When ZrSnSi2SO7 in Cm is calculated with SCAN, the hole mass (harmonic mean over directions) is 1.352 m_e.

When a sheet of alpha-SnO in P4/nmm (2 layers) is calculated with rev-vdW-DF2, the cleavage energy is 0.42 J/m2.

As measured, GaSe (R3m) has a band gap of 3.5 eV (film, doped, 1 layer, 77 K, Scanning tunnelling spectroscopy). We ran PBE0@PBE on a freestanding sheet of 3R-GaSe (1 layer) and found that its theoretical band gap is 3.59 eV.

We ran DFT (PBE) on NbY₃O₇ in Cmcm, No. 63 and found that its energy of formation is -3.38 eV/atom.